| formula | space group | system | observed | method | average volume per atom [Å³ per atom] |
|---|---|---|---|---|---|
| Al$_{8}$AsP$_{3}$Sb$_{4}$ | R3m | +1% uniaxial strain along [11-20] | - | PBEsol | 25 |
| SrIn2Ag | P4/mmm | +3% uniaxial strain along [100] | - | PET-OMat-S (machine-learned potential) | 27 |
| Cs$_{6}$Cr$_{2}$O$_{7}$ | P2$_{1}$/c | - | - | PBE+U | 25 |
| NaLaHf2O6 | Fm-3m | - | - | SevenNet-l3i5 (machine-learned potential) | 14 |
| In$_{2}$GaAlO$_{6}$ | P$\bar{6}$m2 | - | - | revPBE+D3(BJ) | 11 |
| Li$_{2}$SrSnS$_{4}$ | I$\bar{4}$2m | -1.2% uniaxial strain along [100] | unstrained Li2SrSnS4 (I-42m): volume = 21.94 Å³/atom (296 K, diffraction) | PBE+D3(BJ) | 22 |
| CdV2SnO6 | R3 | - | - | PBEsol | 12 |
| 18H-SiC | P3m1 | - | SiC (R3m): volume = 10.33 Å³/atom (diffraction) | GFN1-xTB (tight binding) | 11 |